According to r2SCAN, Au4BaPbS4 (C2, #5) has a clamped-ion permittivity ε_∞ computed with the r2SCAN functional of 7.33.
At the r2SCAN+rVV10 level, B2K2O6Ti (R-3m, #166) shows a total magnetic moment per atom of 0.00 μ_B/atom.
According to r2SCAN, AuLi3Na2Sb2 (P6_3/mmc, #194) (without spin polarization) has an atomic volume of 23.0 Å³ per atom.
At the HSE06 level, AgI6Rb2Sb (P-3, #147) shows a calculated smallest valence-to-conduction band separation at the same k-point of 2.93 eV.
At the r2SCAN+U level, F12Na2Ni2Rb3 (R3m, #160) shows a maximum local moment m_max of 2.21 Bohr magnetons and a volume magnetization μ_0M of 0.12 T.
At the r2SCAN level, Ge2N3Na (Cmc2_1, #36) shows a clamped-ion permittivity ε_∞ computed with the r2SCAN functional of 4.67.
According to r2SCAN+U, Reuss's bound at 300 K, B2GeNiO6 (R-3, #148) has a K_R (300 K, r2SCAN+U) of 176 GPa.
According to r2SCAN+U, Co2F12Li5 (C2, #5) has a theoretical density of 3.08 g/cm3 and an energy above the convex hull of competing phases of 24 meV per atom.
When Ir2Si (Pnma) is measured, the density is 17.066 g/cm³ (X-ray). According to r2SCAN, Ir2Si (Fm-3m, #225) has a theoretical density of 15.52 g/cm3, a cohesive energy of 6.84 eV atom⁻¹ and a DOS at the Fermi level of 0.78 per eV per atom.
At the r2SCAN level, TlLaOSe (C2/m) shows an atomic volume of 25.6 Å³ per atom.
According to r2SCAN, Ag2F6Li3 (P1, #1) has an atomic volume of 12.2 Å³ per atom.
According to HSEsol, ordered Cs2SbI1.5Cl4.5 (Cm, #8) has a total magnetic moment per atom of 0.00 μ_B/atom.
Experimentally, Ni7Zr2 (C2/m) has a volume of 12.76 Å³/atom (diffraction). According to r2SCAN, Ni7Zr2 (C2/m, #12) has an atomic volume of 12.6 Å³ per atom.
When TiFe2 (P63/mmc) is measured, the ordered moment is 1.4 μB (for Fe, the largest, on the 6h site, at 4 K). At the PBE level, C14 Laves phase TiFe2 (P63/mmc) shows a maximum local moment m_max of 1.68 Bohr magnetons, a volume magnetization μ_0M of 0.79 T, a magnitude of the spin polarisation of the Fermi-level density of states of 14 % and a ferromagnetic stabilization energy relative to the lowest competing magnetic order of 3 meV per magnetic atom.
According to r2SCAN, GdPd5PtBi (P4/mmm) has an atomic volume of 17.4 Å³ per atom.
At the r2SCAN+U level, O4SiV2 (Fd-3m, #227) shows an atomic volume of 10.0 Å³ per atom.
According to HSE06, Au2Cu3Na5O10 (C2/m, #12) has a calculated smallest valence-to-conduction band separation at the same k-point of 2.53 eV.
At the r2SCAN+U level, Co4Li3MgO8 (R-3m, #166) shows a theoretical density of 5.03 g/cm3 and an energy above the convex hull of competing phases of 23 meV per atom.
At the HSE06 level, Ag2Cs2HfS4 (C222, #21) shows a calculated smallest valence-to-conduction band separation at the same k-point of 3.66 eV.
According to HSE06, F4In2Mg (I4/mmm, #139) has a calculated smallest valence-to-conduction band separation at the same k-point of 3.33 eV.
In the lab, SrSnO3 (Pnma) shows an optical gap of 4.06 eV (perovskite). At the G0W0 with the Wannier-Mott model (from r2SCAN) level, orthorhombic SrSnO3 (Pnma) (remark: with the binding by the Wannier-Mott model) shows a calculated E_g^opt (G0W0+BSE) of 3.95 eV.
At the r2SCAN+rVV10 level, Bi3I2Ir (C2/m, #12) shows a total magnetic moment per atom of 0.00 μ_B/atom.
At the r2SCAN level, 12R-AlCs2F6Na shows a formation energy of -3.44 eV atom⁻¹.
At the G0W0 from r2SCAN level, BeO6P2 (I-42d, #122) shows a lowest direct E_g^QP (G0W0 from r2SCAN) of 10.31 eV and an offset of the smallest direct gap above the band gap in G0W0 starting from r2SCAN of 0.00 eV.